Calculated properties

* CaAl4O7 (space group C2/c): HSE06+D3 E_f -3.20 eV per atom [expt.: formation enthalpy = -4025.8 kJ/mol (298 K)]
* L21 Pd2TiIn: BEEF-vdW, with its ensemble's spread E_f -0.53 eV per atom
* LiEuPSe4 (space group Ama2): PBE+D3 E_f -0.92 eV per atom
* LiV3O8 (space group No. 11): DFT-r2SCAN E_f -2.50 eV per atom
* CoSb3 skutterudite: BEEF-vdW E_f -0.11 eV per atom [expt.: formation enthalpy = -66 kJ/mol (298 K, thermochemical tables)]
* PbCl2-type SnCl2: MS2 E_f -1.10 eV per atom [expt.: formation enthalpy = -331 kJ/mol (orthorhombic)]
* KOH (space group No. 14): RPBE E_f -1.23 eV per atom [expt.: KOH (P21/m): formation enthalpy = -424.7 kJ/mol, or -1.467 eV/atom (298 K)]
* scheelite-type BaMoO4: DFT-r2SCAN E_f -2.77 eV per atom [expt.: formation enthalpy = -370 kcal/mol (298 K)]
* PbCrO4 (space group P21/c): HSE06, corrected for spin-orbit coupling E_f -1.37 eV per atom [expt.: formation enthalpy = -930.9 kJ/mol (298.15 K)]
* Na2ZnGe2S6 (space group No. 9): PBE0 E_f -0.82 eV per atom
* wolframite InTaO4 (space group P2/c): rev-vdW-DF2 E_f -2.50 eV per atom
* NaLuS2 (space group No. 166): rVV10 E_f -1.91 eV per atom